Computed values

DFT-r2SCAN gives ilmenite CdSnO3 (R-3) (+2% uniaxial strain along [11-20]) an atomic volume of 13.1 Å³ per atom.
DFT-r2SCAN gives Ba2Au2Te2Se (C2/m) an atomic volume of 35.5 Å³ per atom.
revTPSS gives ScNi2Cd (Fm-3m) an atomic volume of 14.7 Å³ per atom.
PET-OMAD-S (machine-learned potential) predicts that TlPbGeO3F (P-6m2) (at 15 GPa) has an atomic volume of 16.0 Å³ per atom.
DFT-r2SCAN gives SnGe2SeTe2 (P-3m1) an atomic volume of 26.8 Å³ per atom.
DFT-HSE06 gives HfTi2Pd4Sb4 (Ama2) an atomic volume of 21.3 Å³ per atom.
DFT-PBEsol predicts that W2PtCo2Si4 (P3m1) has an atomic volume of 14.4 Å³ per atom.
DFT-HSE06 gives SrLaAsSe (P2/m) an atomic volume of 30.3 Å³ per atom.
DFT-r2SCAN predicts that Pt7Al (Fm-3m) has an atomic volume of 15.1 Å³ per atom.
BEEF-vdW predicts that ordered Mg0.375Hg0.125Zn0.5Se (P3m1) (biaxial ε∥ = -2%, (0001) plane) has an atomic volume of 25.5 Å³ per atom.
optB88-vdW predicts that CoAlCl6 (C2) has an atomic volume of 20.7 Å³ per atom.
DFT-r2SCAN gives Ti4MoGeSi2 (Imm2) (biaxial ε∥ = +2.4%, (001) plane) an atomic volume of 15.4 Å³ per atom.
PET-MAD-S 1.6 (machine-learned potential) gives hexagonal molybdenum disilicide (uniaxial strain ε = -1% along [11-20]) an atomic volume of 13.2 Å³ per atom. Experimentally, unstrained MoSi2 (I4/mmm) has a volume of 13.42 Å³/atom (diffraction).
DFT-PBEsol predicts that ordered Sr0.5Ca0.5ZrO3 (P4/mmm) has an atomic volume of 14.0 Å³ per atom.
HSEsol predicts that HfPd2In (P4/mmm) (-1.5% uniaxial strain along [100]) has an atomic volume of 17.6 Å³ per atom.
optPBE-vdW gives Al5NPAs3 (R3m) (at 1.5 GPa) an atomic volume of 20.0 Å³ per atom.
DFT-r2SCAN predicts that ordered Sr0.5Ca0.5NbO3 (P4/mmm) has an atomic volume of 13.0 Å³ per atom.
DFT-PBEsol gives Zn2InSb2 (Fmm2) an atomic volume of 24.8 Å³ per atom.
PET-OMAD-S (machine-learned potential) predicts that Hf2BiN (R3m) has an atomic volume of 17.3 Å³ per atom.
SevenNet-l3i5 (machine-learned potential) gives Rb2CrCl2Br2 (I4/mmm) an atomic volume of 31.6 Å³ per atom.
DFT-PBEsol gives SrMgAg5 (I-4m2) an atomic volume of 20.0 Å³ per atom.
DFT-r2SCAN gives MoFeIrPb (R3m) (remark: doubtful) an atomic volume of 16.2 Å³ per atom.
DFT-HSE06 predicts that Cs6OSe2 (P-3m1) has an atomic volume of 39.3 Å³ per atom.
SevenNet-0 (machine-learned potential) predicts that ordered Si0.375Ge0.625O2 (P1) (at 1.5 GPa) has an atomic volume of 12.8 Å³ per atom.